Calculated properties

r²SCAN run on tetragonal Cr4Ir3Rh (I4/mmm) finished: average volume per atom = 12.8 Å3/atom
CAM-B3LYP run on LuScB2O6 (R-3) finished: average volume per atom = 10.7 Å3/atom
MGGAC run on monoclinic Al2C3 (C2/m), fixed Mg2C3 cell finished: density of states within about 0.2 eV of the Fermi energy = 0.255 states/eV per atom
TASK run on rhombohedral Cs2B2ZrO6 (R-3m) finished: electron band mass = 1.26 m_e
r²SCAN run on orthorhombic Mg3Hf2TiIr3Ga3 (Imm2) finished: static relative permittivity = 33.8
B3LYP+SOC run on Hf2SnS3Se3 (P3m1), -1.5% biaxial strain in the (0001) plane finished: calculated Eg = 0.90 eV
rVV10 run on trigonal Ge2S2SeTe (P3m1) finished: elastic tensor component C33 = 41.00 GPa, elastic tensor component C44 = 3.64 GPa, VRH Poisson's ratio = 0.387
HSE06 run on hexagonal Ti4InAlC2 (P-6m2) finished: calculated Eg = 0.00 eV
r2SCAN+rVV10 run on orthorhombic W3Cu (Immm) (remark: doubtful: it includes the strain energy of another functional's geometry) finished: formation energy = 0.37 eV atom⁻¹
vdW-DF-cx run on orthorhombic La2PdGa (Amm2) (remark: doubtful: it includes the strain energy of another functional's geometry) finished: formation energy = -0.65 eV atom⁻¹
r²SCAN run on tetragonal NaAgGa2Te4 (I-4), biaxially strained by -1.5% in the (001) plane finished: strain energy = 1.387 meV atom⁻¹, mean biaxial stress (tension positive) = -0.467 GPa
GGA-PBEsol run on SrMgTi2SnO8 (Cm) finished: minimum optical phonon frequency ω_min at the Γ point (imaginary modes negative) = 37.36 cm⁻¹, orientationally averaged electronic relative permittivity εr,∞ = 4.484, n∞ (orientational average) = 2.118
GGA-PBEsol run on orthorhombic In2Ga2AlSb5 (Imm2) finished: formation energy = -0.09 eV atom⁻¹
r²SCAN run on FeSi-type PtAl, uniaxially strained by +3.6% along [111], zero transverse strain (remark: without LO-TO splitting) finished: top zone-centre optical mode = 320 cm⁻¹
LDA run on L12 VPd3 finished: magnetization M = 0.30 μ_B/atom
rVV10 run on Li3Tl (Fm-3m), at 4.5 GPa finished: average volume per atom = 16.2 Å3/atom; vs experimental value: Li3Tl (Fm-3m) at ambient pressure: volume = 18.55 Å³/atom (diffraction)